DFT results

1. L10 CoNi (P4/mmm), (110) surface, 5.1 Å film: rMGGAC (remark: doubtful: the run may have ended in a false, metastable or unconverged electronic or spin state) work function φ 4.72 eV
2. Zr12C6As2PSe3 (P-62m): BEEF-vdW computed electronic band gap 0.00 eV
3. CsO (Cmce), (110) surface, 8.0 Å film: r²SCAN+D4 computed electronic band gap 1.52 eV
4. CuGaTe2 (P3m1): SCAN computed electronic band gap 0.00 eV [lab value: CuGaTe2 (chalcopyrite, I-42d): band gap = 1.23 eV]
5. CuGaMg3Y3Zn (P3), Ga_i^× defect, 27-atom supercell: hybrid DFT (HSE06) mean density of states in a window of roughly ±0.4 eV centred on E_F 0.455 states/eV per atom
6. Sc2O3 (R-3c): DFT (PBEsol) average volume per atom 11.6 A^3/atom [lab value: Sc2O3 (Ia-3): volume = 11.96 Å³/atom (diffraction)]
7. Ga4Al2N3As2P (R3): MS1 (remark: doubtful: it includes the strain energy of another functional's geometry) E_f -0.31 eV/atom
8. Sc3RhPd2Ga3 (P-62m), (10-10) surface, 19.0 Å film: BEEF-vdW work function φ 4.01 eV
9. BiCs2I6In(10-10) slab (R-3), 10.2 Å thick film: hybrid DFT (HSE06) electron affinity χ 3.86 eV
10. GeBi2Te4 (C2/m): optB88-vdW computed electronic band gap 0.68 eV [lab value: GeBi2Te4 (R-3m): band gap = 0.2 eV]
11. ReTe2 (Pa-3): DFT (r2SCAN) mean density of states in a window of roughly ±0.4 eV centred on E_F 1.058 states/eV per atom
12. AlNbNi2(110) slab (P4/mmm), 5.9 Å thick film: hybrid DFT (HSE06) (remark: doubtful) mean density of states in a window of roughly ±0.2 eV centred on E_F 0.492 states/eV per atom
13. AlLuO6Y2 (R-3), V_Y^× defect, 30-atom supercell: DFT (r2SCAN) (remark: doubtful) cell spin magnetic moment 3 μ_B
14. C3Mo4Ta2 (C2/m): DFT-LDA mean density of states in a window of roughly ±0.4 eV centred on E_F 0.446 states/eV per atom
15. AlGePSr2 (P21/m): DFT (PBEsol) modulus of rigidity (Hill average) 21.29 GPa, Young's modulus (Voigt–Reuss–Hill average) 53.12 GPa, Hill-averaged Poisson ratio 0.248, longitudinal sound velocity v_l (polycrystalline) 4.158 km s⁻¹, transverse sound velocity v_t of the polycrystalline aggregate 2.408 km s⁻¹
16. MgTiZn2 (P4/mmm), Li_Zn defect, sublattice concentration 1/16: DFT (PBEsol) substitution energy E_sub 0.72 eV
17. AuIn2SnBi (P3m1), (11-20) surface, 4.5 Å film: r²SCAN+SOC (remark: doubtful) work function φ 4.10 eV
18. full-Heusler AlCo2Fe, Li_Fe defect, sublattice concentration 1/8: DFT (PBEsol) mean density of states in a window of roughly ±0.4 eV centred on E_F 0.456 states/eV per atom, electron spin polarization in an energy window around E_F 7.99 %, cell spin magnetic moment 32.95 μ_B, largest on-site spin moment 2.723 μ_B
19. RuSn (Cmmm): hybrid DFT (HSE06) computed electronic band gap 0.00 eV
20. SnBiSe3 (R-3): r²SCAN0 optical transition energy (median) 4.613 eV
21. Cd5S6Zn (R3): DFT (r2SCAN) cell length a 7.108 Å, lattice constant c 20.05 Å
22. MgPb2S2Se (I4/mmm), As_Se defect, sublattice concentration 1/5: DFT (r2SCAN) cell length a 4.129 Å, lattice constant c 17.44 Å, average bond length at the dopant site (6 nearest neighbors) 2.817 Å, ΔV/V (per-atom volumes) -0.594 %
23. CuInMg4 (C2/c), Li_Mg defect (13-fold site), sublattice concentration 1/16: DFT (r2SCAN) substitution energy E_sub -0.15 eV
24. AlB2-type B2Cr, Zr_Cr defect, sublattice concentration 1/8: AM05 mean density of states in a window of roughly ±0.4 eV centred on E_F 0.639 states/eV per atom, electron spin polarization in an energy window around E_F 37.01 %, cell spin magnetic moment 8.837 μ_B, largest on-site spin moment 1.362 μ_B